First-principles data

Crystal  Space group  Method  Remark  Result  lab value
cubic zirconium palladium antimonide Zr3Pd3Sb4  I-43d, no. 220  r2SCAN meta-GGA  -  gap slope with pressure -1.4 meV/GPa; calculated gap slope with log volume 0.17 eV; calculated least direct gap slope with log volume -1.00 eV; hydrostatic bulk modulus 123 GPa  -
tetragonal Sc-Pd-Zn compound Sc5PdZn4  P4/mmm, no. 123  r2SCAN meta-GGA  metallic, and in good metals electrons carry most of the heat  bulk over shear modulus 1.82; longitudinal sound speed 5.34 km/s; transverse sound speed 3.01 km/s; mean sound speed 3.35 km/s; Debye temperature 378 K; minimum lattice thermal conductivity 0.91 W/(m K)  -
α-Ce3Al  -  r2SCAN meta-GGA  -  states at the Fermi level per eV per atom of its element (Ce 5d) 0.62; states at the Fermi level per eV per atom of its element (Ce 4f) 1.60; states at the Fermi level per eV per atom of its element (Al 3p) 0.20  -
monoclinic Sn4(C2O4)(PO4)2  P2_1/c, no. 14  r2SCAN meta-GGA  -  elastic constant (C46) -6.1 GPa  -
C3H9Li2NO7S  P-1  r2SCAN+rVV10 shifted to the HSE06 gap  -  refractive index at long wavelengths 1.54; electronic permittivity 2.39; refractive index at 589 nm 1.56; birefringence at long wavelengths 0.076; birefringence at 589 nm 0.080; Abbe number 77  -
Ta4Nb2Mo  P-1  r2SCAN meta-GGA  -  elastic constant (C44) 50.5 GPa; elastic constant (C55) 62.0 GPa; elastic constant (C66) 60.7 GPa; elastic constant (C14) 0.8 GPa; elastic constant (C15) -0.9 GPa; elastic constant (C16) -2.5 GPa  -
tetragonal silver chromium protactinium oxide AgCr2PaO8  I-4m2, no. 119  r2SCAN meta-GGA  -  field gradient Vzz (Ag) 1.91 ×10²¹ V/m²; field gradient's asymmetry (Ag) 0.00  -
monoclinic lithium cobalt chloride LiCoCl3  P2_1/m, no. 11  r2SCAN+U+rVV10  -  hole density of states mass 3.3 m_e; effective density of valence states at 300 K 1.5e+20 per cm³; distance to the next valence band of its spin 0.09 eV  -
stannite Ag2CdSnSe4  -  r2SCAN+rVV10  -  electrons per atom (filled shells, Sn 5p) 2.0; electrons per atom (filled shells, Se 4p) 4.8; band centre from the valence band top (filled shells, Se 4p) -2.90 eV  -
orthorhombic Y2ScCuAl3Ge2  Amm2, no. 38  r2SCAN meta-GGA  -  unscreened plasma energy of free electrons 3.46 eV; least unscreened plasma energy over polarisations 2.94 eV; lowest plasmon 15.43 eV; sunlight absorbed by an opaque piece 45 %; daylight through a 10 nm film 20 %; width of hyperbolic range 0.00 eV  -
NaNbS6  Cc  r2SCAN meta-GGA  -  mean Bader basin volume (Na) 10.2 Å³; mean Bader basin volume (Nb) 11.6 Å³; mean Bader basin volume (S) 25.2 Å³  -
orthorhombic Ca-Ir-Sn compound Ca2Ir3Sn5  Cmc2_1, no. 36  r2SCAN meta-GGA  -  volume 21.3 Å³/atom  -
Cu3B7O13Br  F-43c  r2SCAN+U  -  mean Bader charge (Cu) 1.30 e; mean Bader charge (B) 2.43 e; mean Bader charge (O) -1.56 e; mean Bader charge (Br) -0.67 e  -
tetragonal terbium iron silicide Tb2Fe3Si5  P4/mnc, no. 128  r2SCAN meta-GGA  -  shear modulus 107 GPa; Young's modulus 256 GPa; Poisson ratio 0.20; density 7.09 g/cm³; hydrostatic bulk modulus 139 GPa; universal anisotropy index 0.14  -
monoclinic radium actinium niobium oxide Ra2AcNbO6  C2/m, no. 12  r2SCAN meta-GGA  -  mean Bader basin volume (Ra) 27.2 Å³; mean Bader basin volume (Ac) 20.6 Å³; mean Bader basin volume (Nb) 8.9 Å³; mean Bader basin volume (O) 14.9 Å³  -
orthorhombic lanthanum iridium germanide LaIrGe  Pnma, no. 62  r2SCAN meta-GGA  -  absorption of a small sphere in water (400 to 700 nm) 16 μm²/μm³; absorption of a small sphere in water (700 to 1350 nm) 6.4 μm²/μm³  -
Zr8Pd3Cu  P4/mmm  r2SCAN meta-GGA  -  shear modulus 48.2 GPa; Young's modulus 128 GPa; Poisson ratio 0.33; density 7.75 g/cm³; hydrostatic bulk modulus 125 GPa; universal anisotropy index 0.71  -
Rb2NpCl6  Fm-3m  r2SCAN+rVV10  -  bulk over shear modulus 2.10; longitudinal sound speed 2.69 km/s; transverse sound speed 1.45 km/s; mean sound speed 1.62 km/s; Debye temperature 155 K; minimum lattice thermal conductivity 0.32 W/(m K)  -
tetragonal terbium iron aluminum silicide TbFe4Al9Si6  P4_2/nmc, no. 137  r2SCAN meta-GGA  -  volume 13.9 Å³/atom  volume = 14.41 Å³/atom (298 K, diffraction)
hexagonal Sr-La-Pd-Sn compound SrLaPd4Sn2  P-6m2, no. 187  r2SCAN meta-GGA  -  width of hyperbolic range 0.00 eV; mean interband ε2 from 800 to 2500 nm 14  -
beta-Cu2V2O7  -  r2SCAN meta-GGA  -  elastic constant (C46) -9.7 GPa  -
trigonal V-W-Mo compound VW4Mo  P-3m1, no. 164  r2SCAN meta-GGA  -  calculated band gap with spin-orbit coupling 0.00 eV  -
ScZnGaAl  Pmmm  r2SCAN meta-GGA  -  elastic constant (C44) 78.4 GPa; elastic constant (C55) 75.5 GPa; elastic constant (C66) 76.5 GPa  -
triclinic C7H14N2O4  P-1, no. 2  r2SCAN+rVV10 shifted to the HSE06 gap  -  refractive index at long wavelengths 1.60; electronic permittivity 2.56; refractive index at 589 nm 1.62; birefringence at long wavelengths 0.154; birefringence at 589 nm 0.164; Abbe number 48  -